In experiments on Cs2NaFeF6 (Fm-3m), the volume is 16.68 Å³/atom (diffraction). Cs2NaFeF6 (Fm-3m) was studied in DFT (PBEsol), where its atomic volume equals 16.4 Å^3/atom.